According to DFT (r2SCAN), TeO<sub>2</sub> (Pmc2<sub>1</sub>, orthorhombic) has a refractive indices for light polarised (along a) of 2.303, a refractive indices for light polarised (along b) of 2.168 and a refractive indices for light polarised (along c) of 2.086. Experimentally, TeO2 (alpha-TeO2 (paratellurite), P41212) has a refractive index of 2.4088 (single crystal, at 639 nm, along c). Experimentally, TeO2 (paratellurite, P41212) has a refractive index of 2.274 (single crystal, at 589.3 nm, in the basal plane).
According to r2SCAN+rVV10, HfP<sub>2</sub>S<sub>8</sub> (P-4n2, tetragonal) has a vibrational free energy (50 K) of 49 meV/atom, a vibrational free energy (100 K) of 46 meV/atom, a vibrational free energy (200 K) of 32 meV/atom, a vibrational free energy (298 K) of 8 meV/atom, a vibrational free energy (600 K) of -103 meV/atom and a vibrational free energy (1000 K) of -309 meV/atom.
According to DFT (r2SCAN), RhAsTe (P213) has a rms displacement along one axis at 0 K (Rh) of 0.032 Å, a rms displacement along one axis at 0 K (As) of 0.036 Å and a rms displacement along one axis at 0 K (Te) of 0.031 Å.
At the DFT (r2SCAN) level, MgAl10O16 (R3m) (at 300 K) shows a frequency below which heat is carried (50%) of 121 cm-1 and a frequency below which heat is carried (90%) of 220 cm-1.
At the HSE06 + SOC level, p-type conduction in ordered InTe<sub>0.5</sub>S<sub>2.5</sub> (P1, triclinic) shows a Seebeck coefficient at 300 K (doping 1e+18 per cm³) of 650 μV/K, a Seebeck coefficient at 300 K (doping 1e+19 per cm³) of 453 μV/K, a Seebeck coefficient at 300 K (doping 1e+20 per cm³) of 268 μV/K and a Seebeck coefficient at 300 K (doping 1e+21 per cm³) of 114 μV/K.
At the DFT (r2SCAN) level, zinc-blende ZnSe (F-43m) shows an isochoric specific heat at 298 K of 0.328 J/(g K).
At the r2SCAN+rVV10 level, Sn<sub>2</sub>Tl<sub>2</sub>S<sub>3</sub> (C2/c, monoclinic) shows a mean on site force constant (Tl) of 33 N/m, a mean on site force constant (Sn) of 92 N/m and a mean on site force constant (S) of 82 N/m.
At the r2SCAN + SOC level, p-type conduction in Zn<sub>2</sub>P<sub>2</sub>S<sub>6</sub> (C2/m, monoclinic) shows a Seebeck coefficient at 900 K (doping 1e+18 per cm³) of 710 μV/K, a Seebeck coefficient at 900 K (doping 1e+19 per cm³) of 512 μV/K, a Seebeck coefficient at 900 K (doping 1e+20 per cm³) of 316 μV/K and a Seebeck coefficient at 900 K (doping 1e+21 per cm³) of 132 μV/K.